Within PBEsol, NbVO$_5$ [Cm] (+1.5% biaxial strain in the (001) plane) is found to have a volume per atom of 13.2 Å3/atom. Within PBE+D3, MgSiN2 [R3m] is found to have a volume per atom of 11.0 Å3/atom. cubic perovskite BaZrO$_3$ (+1% biaxial strain in the (111) plane) was studied in PBEsol, where its volume per atom equals 14.9 Å3/atom. Measurements on unstrained BaZrO3 (Pm-3m) find a volume of 14.73 Å³/atom (diffraction). Os2BSb [P21] was studied in PBE, where its volume per atom equals 16.3 Å3/atom. rhombohedral LaFeO$_3$ [R-3c] (at 4 GPa) was studied in SevenNet-0 (machine-learned potential), where its volume per atom equals 12.2 Å3/atom. In the lab, LaFeO3 (Pnma) at ambient pressure shows a volume of 12.10 Å³/atom (50 K, diffraction). Within PBEsol, In2Mn2O7 [Fd-3m] (spins ferromagnetic) is found to have a volume per atom of 10.4 Å3/atom. Within LDA, PbSiGe2 [Pmm2] is found to have a volume per atom of 25.3 Å3/atom. In$_5$PAs$_4$ [I-4] (-3% uniaxial strain along [100]) was studied in GFN1-xTB (tight binding), where its volume per atom equals 27.6 Å3/atom. Within PET-MAD-S 1.6 (machine-learned potential), cubic perovskite CsHgF3 [Pm-3m] (+1% biaxial strain in the (001) plane) is found to have a volume per atom of 19.5 Å3/atom. In the lab, unstrained CsHgF3 (Pm-3m) shows a volume of 19.09 Å³/atom (diffraction). rhombohedral perovskite LaCuO$_3$ was studied in r2SCAN, where its volume per atom equals 11.5 Å3/atom. Measurements on LaCuO3 (R-3c) find a volume of 11.54 Å³/atom (diffraction). Fe2GeO4 [Fd-3m] was studied in SevenNet-l3i5 (machine-learned potential), where its volume per atom equals 11.1 Å3/atom. Experimentally, it has a volume of 10.63 Å³/atom (diffraction). Y$_2$PTe$_2$Se [P-3m1] was studied in PBE, where its volume per atom equals 25.9 Å3/atom. Within RPBE, InAlN$_2$ [Cm] (+1.5% uniaxial strain along [100]) is found to have a volume per atom of 13.5 Å3/atom. CrB-type SrSi (-1.2% biaxial strain in the (100) plane) was studied in PBE, where its volume per atom equals 27.3 Å3/atom. When unstrained SrSi (Cmcm) is measured, the volume is 27.64 Å³/atom (diffraction). Within SevenNet-0 (machine-learned potential), Cu2Co3Pt [Cmmm] is found to have a volume per atom of 12.4 Å3/atom. Sr$_2$SbF [P4/mmm] was studied in RPBE, where its volume per atom equals 30.8 Å3/atom.